Simulation summary

Crystal	Symmetry	Case	lab value	Functional	Remark	Result
Mn2Fe5CoB4	Pm	-	-	LDA	-	formation enthalpy -0.4 eV/atom
In3P2As	Imm2	-	-	PET-MAD-S 1.6 (machine-learned potential)	-	lowest zone-centre optic mode frequency (negative when imaginary) 60.31 cm-1
ZrO2	P42/nmc	-2.4% biaxial strain in the (001) plane	unstrained ZrO2 (P42/nmc): volume = 11.16 Å³/atom (diffraction)	PBE	-	V/N 11 Å³/atom
wurtzite MgTe	P63mc	-0.75% biaxial strain in the (0001) plane	unstrained MgTe (β, wurtzite, P63mc): band gap = 3.49 eV (direct)	HSE06@PBE	-	calculated Eg^dir 3.150 eV
Bi2Se3	-	atomically thin sheet, +3.2% biaxial strain in its plane	-	PBEsol	-	calculated electronic band gap 0.9 eV
CSiO4	F-43m	-	-	MACE-MPA-0+D3(BJ) (machine-learned potential)	-	isotropic shear modulus μ (Hill approximation) 70.46 GPa; modulus of elasticity (Hill average) 187.7 GPa; C11 239.1 GPa; C12 159.5 GPa; C44 103.2 GPa; ν_VRH 0.332
TiSiC2	R3m	+2.4% uniaxial strain along [0001]	-	LDA	-	calculated Eg^dir 1.255 eV
Hf2ZrSiO8	Cm	on the lattice of Hf2ZrTiO8	-	PBE	-	average nearest-neighbor distance 1.910 Å; mean distance d_avg of the 8 nearest atoms from the Si site 2.180 Å
ZnFeAlO4	Imma	-	-	PBE+U	-	magnetic moment 0.0 Bohr magnetons per atom
ScSbSTe2	R3m	-	-	PET-OMat-S+D3(BJ) (machine-learned potential)	-	formation enthalpy -0.7 eV/atom
BaLaZr2O6	Fm-3m	-	-	PBEsol	doubtful: it includes the strain energy of another functional's geometry	formation enthalpy -3.3 eV/atom
Ta3NbC4	C2/m	+2% biaxial strain in the (001) plane	-	PET-OMAD-S (machine-learned potential)	-	strain energy 14.24 meV per atom; average in-plane stress (tensile positive) 10.29 GPa
Pb2CdSe3	P-3m1	-	-	PBE	-	V/N 28 Å³/atom
WSeTe	P63mc	-	-	HSE06@PBE	-	calculated electronic band gap 1.1 eV
Hf2TiS3Se3	-	atomically thin sheet	-	HSE06	-	electron affinity (EA) 5.1 eV
Pt2Si3C3Sn2	P3m1	+1.2% biaxial strain in the (11-20) plane	-	rVV10	-	lattice constant a 3.283 Å; unit cell dimension c 17.01 Å; volumetric mass density 7.919 g/cm3; average nearest-neighbor distance 2.113 Å; min. Sn–1NN distance 2.161 Å; longest center-to-vertex distance in the Sn coordination polyhedron 2.297 Å
Pb2STe	Pmm2	+3% biaxial strain in the (100) plane	-	GLLB-SC	-	average electron effective mass 0.17 m_e
Zn2STe	P3m1	-	ZnS0.5Te0.5 (alloy): band gap = 2.36 eV	GW (G0W0@PBE)	-	calculated electronic band gap 1.1 eV
TlAlH4	I4/mcm	+4.5% biaxial strain in the (001) plane, other dimensions held	-	GLLB-SC	-	calculated electronic band gap 1.8 eV
Zr4Fe4Si5P2	I4/mmm	-	-	PBE	-	V/N 14 Å³/atom
ZrSiTe	P4/nmm	-1% uniaxial strain along [110]	-	r2SCAN+rVV10	doubtful: it relaxed to a cell whose proportions differ from the given one's by over 8%	strain energy 1.140 meV per atom; uniaxial stress (tension positive) -1.675 GPa
InGaAl3N5	R3m	-	-	MACE-MPA-0 (machine-learned potential)	-	bulk elastic modulus 174 GPa
ZrTiS4	P-4m2	-	-	LDA	-	V/N 19 Å³/atom
InSbSeTe2	P21/m	-	-	LDA	without LO-TO splitting	maximum zone-center phonon frequency (no LO-TO splitting) 178 cm-1